Computed values

ordered In₀.₈Ga₀.₂N (space group I4̄), Si on the N site (next to 4 In), 1 in 15
functional: HSE
calculated widest DOS gap near the Fermi level E_F: 0.289 eV
calculated occupied-unoccupied gap: 0.289 eV
net magnetic moment of the simulation cell (spin only): 1 μ_B
maximum local spin moment: 0.263 μ_B
experimental value: In0.8Ga0.2N (alloy, P63mc): band gap = 0.98 eV (film, 10 K, photoluminescence)

PtTe, thin film exposing the (101) face, about 14 Å thick, with Se for the outermost Te
functional: HISS
electron affinity (EA): 4.70 eV

AlLaCa₂N (space group P4/mmm), neutral Ca monovacancy, 30-atom cell
functional: r2SCAN+SOC
average DOS within approximately ±0.4 eV of the Fermi level: 0.712 states/eV per atom

Al₆Co₆VNb₄TaLi₆ (space group P1)
functional: PET-OMat-S (machine-learned potential)
polycrystalline shear wave velocity: 3.272 km s⁻¹
Θ_D (elastic): 456.6 K

Bi₃Pd₁₂Pt (space group P4/mmm), neutral Pd monovacancy (site 1 of 5), 32-atom cell, from the pure elements
functional: r²SCAN
energy of formation: 1.53 eV

Ti₂CaO₄ (space group Cmcm), Pt on the Ca site, 1 in 6
functional: r²SCAN
average DOS within approximately ±0.4 eV of the Fermi level: 0.378 states/eV per atom

ordered Hf₀.₈₇₅Ti₀.₁₂₅C (space group P4/mmm), neutral C monovacancy (site 2 of 4), 32-atom cell
functional: HSE
average DOS within approximately ±0.4 eV of the Fermi level: 0.139 states/eV per atom

AlCu₄Pt₂ (space group Cm)
functional: HSE
average DOS within approximately ±0.4 eV of the Fermi level: 0.286 states/eV per atom

Zr2Sn2S3Se5 (space group P3m1)
functional: r2SCAN+rVV10
calculated widest DOS gap near the Fermi level E_F: 0.627 eV
calculated occupied-unoccupied gap: 0.627 eV

ZrMg₆O₈ (space group Fm3̄m), P on the O site (5-fold site), 1 in 32
functional: rMS-RPBEl
net magnetic moment of the simulation cell (spin only): 0.998 μ_B
maximum local spin moment: 0.354 μ_B

(010) Zn₅Sc₆Si surface (space group Cmmm), 7.0 Å film
functional: GGA-PBEsol
surface energy γ: 1.46 J m⁻²

Ga₄In₂P₃Sb₃ (space group P3m1)
functional: HSE12s+SOC
calculated occupied-unoccupied gap: 0.090 eV

SnCrRbSe₄ (space group Pm), Ga on the Sn site, 1 in 4
functional: r2SCAN+rVV10
net magnetic moment of the simulation cell (spin only): 11 μ_B
maximum local spin moment: 3.007 μ_B

(100) WSnCdO₆ surface (space group P4₂nm), 4.8 Å film
functional: r2SCAN+rVV10
valence band maximum below the vacuum level: 7.65 eV

SrGaSi (space group P-6m2), (11-20) surface, 10.4 Å film
functional: HSE
average DOS within approximately ±0.2 eV of the Fermi level: 0.323 states/eV per atom

(111) Cu3Au-type Ni₃Pt surface, 4.2 Å film
functional: GGA-PBEsol
net magnetization: 0.64 μ_B/atom

Al₂InN₂As (space group Cm), C on the N site (site 1 of 4), 1 in 12
functional: vdW-DF2
average DOS within approximately ±0.4 eV of the Fermi level: 0.069 states/eV per atom

Cu₆Pd₅Pt (space group Cmmm)
functional: PET-OMat-S (machine-learned potential)
average volume per atom: 13.6 Å^3/atom

(010) IrWO₄ surface (space group Cmmm), 10.0 Å film
functional: LDA
average DOS within approximately ±0.2 eV of the Fermi level: 0.387 states/eV per atom

(110) ScRbO₂ surface (space group I4̄2d), 10.5 Å film
functional: LDA
valence band maximum below the vacuum level: 4.63 eV

ordered Cd₀.₅Hg₀.₅Sn₀.₅Si₀.₅P₂ (space group Ama2)
functional: optB88-vdW
remark: doubtful: it includes the strain energy of another functional's geometry
formation enthalpy: -0.06 eV per atom

ordered In₀.₈Al₀.₂P₀.₆Sb₀.₄ (space group I4̄m2)
functional: PET-OMat-S (machine-learned potential)
average volume per atom: 29.0 Å^3/atom

ZnCd₅S₂Se₄ (space group P31m), neutral Se monovacancy (site 1 of 2), 36-atom cell, from the pure elements
functional: MACE-MPA-0 (machine-learned potential)
energy of formation: 2.70 eV

YLuS3 (space group Cmcm)
functional: r²SCAN
a: 3.771 Å
b: 12.40 Å
c: 9.406 Å